First-principles data

UAu4Zn2 (101) (#139) by RPBE => H adsorption energy (RPBE) 0.09 eV, CO adsorption energy using the revised PBE functional of Hammer, Hansen and Nørskov -0.68 eV, RPBE adsorption energy of H relative to that of CO 0.77 eV
Sr2BiF (#123) by r2SCAN+rVV10 => V/N 30.1 Å³/atom
KZnP (#194) by hybrid DFT (HSE06) => theoretical bandgap 1.76 eV
CsCo2P2 (I4/mmm), (001) surface, no spin by r2SCAN+rVV10 => E_surf 0.49 J m-2
YBiO2Cl2 (P4mm) by DFT (r2SCAN) => mass per unit volume 6.24 g/cm³, ΔE vs. competing phases 15 meV/atom, cohesive energy 4.85 eV per atom
Na3BaH5 (#63), element: H, temperature: 600, vacancies: 2 by PET-MAD corrected by r2SCAN, by classical dynamics => log₁₀ D*(H) (value or upper bound, 600 K, 2% H vacancies, MD with a DFT-corrected MLIP) -6.32 cm²/s, log₁₀ σ_H (ionic, 600 K, 2% of H sites vacant, value or upper limit) -1.29 log₁₀ of S/cm, activation energy of hydrogen self-diffusion with 2% vacancies on the hydrogen sublattice from molecular dynamics with a DFT-corrected interatomic potential 0.49 eV
Tl2O (#166) by rev-vdW-DF2 => V/N 23.7 Å³/atom [experiment: volume 22.51 Å³/atom (diffraction)]
LaRh2Ge2 (I4/mmm) by DFT (r2SCAN) => net magnetization 0.00 Bohr magnetons per atom